First-principles data

At the HSE06+D3 level, HfTi3O8 (space group P-4m2) shows a calculated Eg (direct) of 3.82 eV, a crystal density of 5.30 g cm⁻³ and an energy relative to competing phases of 37 meV/atom.
At the r²SCAN+rVV10 level, NaAgGa2Te4 (space group I-42m) shows a mean atomic volume of 31.6 Å³/atom.
At the hybrid DFT (HSE06) level, AlTaO4 (space group I4_1md) (temperature: 300, grain: 20) shows a κL,c (300 K, BTE, HSE06) of 10.37 W m⁻¹ K⁻¹. Experimentally, AlTaO4 (C2/m) has a thermal conductivity of 3.9 W/(m K) (polycrystal, 94.5% dense, 298 K, laser flash with DSC heat capacity).
According to DFT (r2SCAN), the (100) surface of anatase TiO2 (space group I41/amd) has a surface energy of 0.77 J m-2. Experimentally, TiO2 (anatase, I41/amd) has a mean surface energy of 0.74 J/m² (anhydrous surface).